## MgNi2Al [P4/mmm], (110) surface, 6.1 Å film
HSE06 results
remark: doubtful: it includes the strain energy of another functional's geometry
surface energy: 1.5 J/m^2

## CdNaPS4 (100) [I-4], 12.8 Å film
r2SCAN results
remark: doubtful: it includes the strain energy of another functional's geometry
surface energy: 0.2 J/m^2

## Cu4Ba3P4 [P-3m1], substitutional As on the P site (3-fold site), 1 in 12
HSE06 results
D(E) averaged from about 0.4 eV below to about 0.4 eV above EF: 0.331 states/eV per atom

## ZnAcAsO [P4/nmm]
PBEsol results
bulk modulus B: 72 GPa

## RuIr8 [I4/mmm], (110) surface, 17.2 Å film
r2SCAN results
D(E) averaged from about 0.2 eV below to about 0.2 eV above EF: 0.871 states/eV per atom

## GeGaSbSe [P3m1], nanosheet, 2 layers
rVV10 results
remark: doubtful
conduction band minimum below the vacuum level: 5.1 eV

## EuHBr (100) [P4/nmm], 10.1 Å film
r2SCAN results
remark: doubtful: it includes the strain energy of another functional's geometry
surface energy: 0.6 J/m^2

## ZnCd2S3 (100) [Pmn21], 8.0 Å film
HSE06 results
ionization potential (IP): 6.7 eV

## ordered Ge0.2Si0.8 (001) [I41/amd], 13.7 Å film, hydrogen-capped
LAK results
remark: doubtful: it includes the strain energy of another functional's geometry
surface formation energy with respect to the bulk and H2 molecules: 0.350 J/m^2

## Cs2ZnSnTe4 [I-42m]
HSE06 results
cell parameter a: 9.261 Å
unit-cell edge length c: 7.386 Å
mass per unit volume: 5.034 g/cm^3
⟨dNN⟩: 2.979 Å
minimum interatomic distance: 2.736 Å

## Hf2Ti3C2N3 [R-3m], substitutional Sn on the Hf site, 1 in 8
r²SCAN+SOC results
energy of substitution: 6.4 eV

## Ag16SiGe [C2/m]
r2SCAN results
mass per unit volume: 9.835 g/cm^3
⟨dNN⟩: 2.857 Å
cell parameter a: 9.579 Å
b-axis lattice constant: 8.631 Å
unit-cell edge length c: 8.281 Å
β (conventional cell): 115.7 degrees

## Al5Ag4 (100) [P-1], 4.0 Å film
r2SCAN results
⟨dNN⟩: 2.652 Å
extent of the slab's atomic coordinates along the surface normal: 3.194 Å
minimum interatomic distance: 2.625 Å

## Li [Immm], substitutional Ti impurity, 1 in 48
LDA results
D(E) averaged from about 0.4 eV below to about 0.4 eV above EF: 0.502 states/eV per atom
spin polarization near EF: 6.13 %
M_tot per cell: 2.815 Bohr magnetons
largest single-site spin moment (m_max): 1.992 Bohr magnetons

## BiSn2Au [R3m]
MACE-MPA-0 (machine-learned potential) results
c44: 16.51 GPa
νH: 0.410
longitudinal wave velocity of the polycrystalline aggregate: 2.575 km s⁻¹
S-wave velocity of the polycrystalline material: 1.004 km s⁻¹
ΘD (elastic): 111.6 K

## SnCu2S3 [Cm]
r2SCAN results
mean atomic volume: 20 Å^3/atom
experiment: SnCu2S3 (Cc): volume = 20.06 Å³/atom (293 K, diffraction)